DFT results

Na2FeScO4 (P2/m); hybrid DFT (HSE06); calculated minimum direct energy gap 3.74 eV
Fe3Te (P4/nmm, No. 129); r2SCAN+rVV10; formation energy per atom 0.08 eV/atom
PbCdLi2 (F-43m, No. 216); DFT (r2SCAN); bulk modulus B0 36 GPa
perovskite RuYO3; r2SCAN+rVV10; magnetic moment per atom 0.00 μB/atom
germanium nitride (P-3m1, No. 164); hybrid DFT (HSE06); calculated bandgap 3.59 eV
Ni2Y2CaSi4 (I41/amd, No. 141); DFT (r2SCAN); volumetric mass density 4.45 g cm⁻³; energy relative to competing phases 100 meV atom⁻¹; cohesion energy 4.99 eV/atom; density of states at the Fermi level 0.50 per eV per atom
K2SbAs3Te2 (P-1); r2SCAN+rVV10; volumetric mass density 4.30 g cm⁻³; energy relative to competing phases 26 meV atom⁻¹; cohesion energy 2.87 eV/atom
LiErS2 (P63/mmc); rev-vdW-DF2; average volume per atom 20.4 Å³ per atom
Gd6Na2C3F8 (P-3m1, No. 164); DFT (PBE); formation energy per atom -2.40 eV/atom
USrKTe3 (C2/m, No. 12); DFT (PBE); average volume per atom 37.1 Å³ per atom
Cr4BeZnS8 (F-43m, No. 216); DFT (r2SCAN); average volume per atom 17.0 Å³ per atom
ZnIrF7 (Imma); DFT (r2SCAN); magnetic moment per atom 0.00 μB/atom
V2Ni5O10F2 (P-1, No. 2); r2SCAN+rVV10; formation energy per atom -1.83 eV/atom
Ag2GeS3 (Cc); DFT (r2SCAN); average volume per atom 22.2 Å³ per atom [experiment: Ag2GeS3 (Cmc21): volume 22.06 Å³/atom (diffraction)]
Li2ZnB2O5 (P1); hybrid DFT (HSE06); calculated bandgap 6.06 eV
Mn4B3C (Pm); DFT (PBE); magnetic moment per atom 0.92 μB/atom
monoclinic yttrium nickelate, transition: Curie; PBE linear response; θCW (linear response) -208 K
RuCoCa2O6 (C2/m, No. 12); r2SCAN+U+rVV10; calculated minimum direct energy gap 1.08 eV
Ag2V2F15 (P-1); r2SCAN+U; volumetric mass density 3.38 g cm⁻³; energy relative to competing phases 26 meV atom⁻¹; density of states at the Fermi level 0.07 per eV per atom
Au3SI (R3m, No. 160); hybrid DFT (HSE06); calculated minimum direct energy gap 3.28 eV
AgLuS2 (I41md, No. 109); hybrid DFT (HSE06); calculated minimum direct energy gap 3.21 eV
MoWZnO4 (Ima2, No. 46); r2SCAN+U; magnetic moment per atom 0.00 μB/atom
TiNb2Ni9 (I4/mmm); DFT (r2SCAN); volumetric mass density 8.89 g cm⁻³; energy relative to competing phases 24 meV atom⁻¹; cohesion energy 5.27 eV/atom; density of states at the Fermi level 0.43 per eV per atom
HgRbAs (P63/mmc, No. 194); DFT (r2SCAN); volumetric mass density 6.18 g cm⁻³; energy relative to competing phases -32 meV atom⁻¹; cohesion energy 1.81 eV/atom; density of states at the Fermi level 0.04 per eV per atom
elpasolite N2H8NaCrF6, start: r²SCAN; spin-polarised G0W0@r2SCAN; lowest empty d level relative to the conduction band minimum (G0W0 on top of r²SCAN) 0.00 eV
NiYbSi2 (Cmcm, No. 63); DFT (r2SCAN); modulus of rigidity (G) 65 GPa; Young's modulus E 165 GPa
Pb2K3F11 (I4/mmm, No. 139); DFT (r2SCAN); volumetric mass density 4.12 g cm⁻³; cohesion energy 3.61 eV/atom
Zn26Sr40Ba9 (P2/m, No. 10); DFT (r2SCAN) (remark: the magnetic order is undecided); magnetic moment per atom 0.01 μB/atom
Cr2SrSe4 (Imma, No. 74); DFT (r2SCAN); magnetic moment per atom 0.86 μB/atom
lead selenide (I213, No. 199); DFT (PBE); magnetic moment per atom 0.00 μB/atom
ScMgCsSe3 (Cmcm, No. 63); r2SCAN+rVV10; volumetric mass density 4.22 g cm⁻³; cohesion energy 4.21 eV/atom
K2RuSbO6 (R-3); hybrid DFT (HSE06); calculated bandgap 2.18 eV